Compound & Space group & Case & Functional & Remark & Result & experimental value \\
\hline
Cs2SnBr2I4 & I4/mmm, tetragonal & - & HSE06@PBE & - & calculated band gap 1.14 eV & Cs2SnBr2I4 (alloy, Fm-3m): band gap = 1.4 eV (film, from diffuse reflectance spectra) \\
Ir3Rh(010) surface & C2/m, monoclinic & 8.1 Å film & PET-OMat-S (machine-learned potential) & - & surface energy σ 2.74 J/m^2 & - \\
ordered Mg0.8Cd0.2Se & R3m, rhombohedral & - & LAK & doubtful: it includes the strain energy of another functional's geometry & E_form -1.30 eV per atom & - \\
D022 niobium trialuminide & I4/mmm, tetragonal & - & r2SCAN meta-GGA & - & average DOS within approximately ±0.2 eV of the Fermi level 0.116 states/eV per atom & - \\
Ti3NbN4(110) surface & P4/mmm, tetragonal & 10.8 Å film & DFT (PBEsol) & doubtful: it includes the strain energy of another functional's geometry & surface energy σ 1.55 J/m^2 & - \\
ordered NiPS1.5Te1.5 & Cm, monoclinic & nanosheet, 1 layer & rev-vdW-DF2 & - & average DOS within approximately ±0.2 eV of the Fermi level 0.424 states/eV per atom & - \\
Ga3Al2Sb5 & R3m & - & DFT (PBEsol) & - & volume per atom 28.9 A^3/atom & - \\
LaYTa2O8 & C2, monoclinic & - & DFT (PBEsol) & - & volume per atom 12.8 A^3/atom & - \\
4H-silicon carbide(10-10) surface & P63mc, hexagonal & 8.0 Å film, hydrogen-capped & DFT (PBE) & - & CBM depth below vacuum 2.29 eV & - \\
GaS & P63mc & - & HSE03 & - & calculated max. energy gap near EF 2.075 eV; calculated gap between the highest occupied and lowest unoccupied levels 2.075 eV & GaS (phase not stated): band gap = 2.5 eV (indirect, bulk) \\
half-Heusler YAuSn(110) surface & - & 4.7 Å film & HSE06@PBE & - & IP 3.81 eV & - \\
ordered Mg0.8Cd0.2S(11-20) surface & R3m, rhombohedral & 8.1 Å film & DFT (PBE) & - & CBM depth below vacuum 3.55 eV & - \\
MnFeB8 & P2/m, monoclinic & - & r2SCAN meta-GGA & - & calculated band gap 0.00 eV & - \\
MoSSe & P-6m2 & neutral S-on-Mo antisite (next to 6 Se), 24-atom cell, from the pure elements & r2SCAN meta-GGA & doubtful: it includes the strain energy of another functional's geometry & formation energy 5.71 eV & - \\
Al4PAs2Sb & R3m & - & DFT (PBE) & without LO-TO splitting & maximum zone-center phonon frequency (no LO-TO splitting) 423 cm-1 & - \\
zinc-blende gallium arsenide & - & - & HSE06 hybrid DFT & - & calculated max. energy gap near EF 1.426 eV; calculated gap between the highest occupied and lowest unoccupied levels 1.426 eV & band gap = 1.42 eV (cubic, direct) \\
FeGa & Pm-3m & (110) surface, 8.1 Å film & PET-OMat-S (machine-learned potential) & - & surface energy σ 0.93 J/m^2 & - \\
SbTaSe4 & - & nanosheet & r2SCAN meta-GGA & - & vacuum work function 5.60 eV & - \\
ordered Ta0.5Nb0.5N & P-6, hexagonal & zirconium substituting for tantalum (ZrTa) (3-fold site), 1 in 9 & DFT (PBEsol) & doubtful: it includes the strain energy of another functional's geometry & substitutional energy -0.76 eV & - \\
Li2AgF6 & P42/mnm & - & SevenNet-0 (machine-learned potential) & - & E_form -1.76 eV per atom & - \\
BN & P-6m2 & sheet, 2 layers & GLLB-SC & - & me* 0.55 m_0 & - \\
TiNbSi2(010) surface & Immm, orthorhombic & 4.5 Å film & DFT (PBE) & - & surface energy σ 1.15 J/m^2 & - \\
YPtCu4 & F-43m, cubic & neutral platinum vacancy defect (VPt), 24-atom cell, from the pure elements & PBE+rVV10L & doubtful: it includes the strain energy of another functional's geometry & formation energy 2.51 eV & - \\
InAlO3(010) surface & Cc, monoclinic & 9.1 Å film & RPBE & doubtful: it includes the strain energy of another functional's geometry & surface energy σ 1.09 J/m^2 & - \\